{"compound": "Fe2Ni", "space_group": "I4/mmm", "system": "(110) surface, 5.2 Å film", "method": "PBEsol", "mean nearest-neighbour (NN) spacing [angstrom]": 2.424, "film thickness (nucleus to nucleus) [angstrom]": 3.420, "min. internuclear distance [angstrom]": 2.413}
{"compound": "NiO2", "system": "neutral Ni vacancy in a sheet, under -1.5% of biaxial strain in its plane, 36-atom cell", "method": "PBEsol", "ionization energy [eV]": 8.0}
{"compound": "MgO", "system": "(110) film, about 7 Å thick, with Ni for the outermost Mg", "method": "PBEsol", "work function [eV]": 5.6}
{"compound": "tetragonal In3GaTe4", "space_group": "I-42m, tetragonal", "system": "(100) slab, 12.4 Å thick film", "method": "PBE", "remark": "doubtful: it includes the strain energy of another functional's geometry", "surface energy γ [J m-2]": 0.1}
{"compound": "GeSb2Se2Te2", "space_group": "R3m", "method": "r2SCAN+rVV10", "harmonic average of the effective mass of holes over crystal directions [mₑ]": 0.378}
{"compound": "chalcopyrite AgInSe2", "space_group": "I-42d", "method": "SevenNet-0 (machine-learned potential)", "volume [Å^3/atom]": 29, "lab value": "volume = 27.27 Å³/atom (diffraction)"}
{"compound": "In2GaP3", "space_group": "Imm2", "system": "(100) surface, 4.0 Å film", "method": "PBE", "remark": "doubtful: it includes the strain energy of another functional's geometry", "surface energy γ [J m-2]": 0.5}
{"compound": "LaPt2Si2", "space_group": "I4/mmm", "system": "neutral Si interstitial, 25-atom cell", "method": "r2SCAN", "N(E) within ~0.4 eV of EF [states/eV per atom]": 0.506}
{"compound": "In2Ga2As3N", "space_group": "Fmm2", "method": "SevenNet-0 (machine-learned potential)", "E_form [eV/atom]": -0.1}
{"compound": "trigonal Al3AsSb2", "space_group": "P3m1, trigonal", "system": "point defect Si_Sb (site 4 of 4), 6.25% Si doping", "method": "PBE", "computed width of the largest electronic gap close to EF [eV]": 0.292, "computed E_gap (HOMO-LUMO) [eV]": 0.000}
{"compound": "L12 MnPt3", "space_group": "Pm-3m, cubic", "system": "(111) slab, 6.7 Å thick film", "method": "r2SCAN+rVV10", "work function [eV]": 5.3}
{"compound": "trigonal Pt3In5Al", "space_group": "P3m1, trigonal", "system": "point defect V_In^0 (site 2 of 5), supercell size: 36 atoms, reference: pure elements", "method": "PBE", "remark": "doubtful: it includes the strain energy of another functional's geometry", "E_form [eV]": 1.2}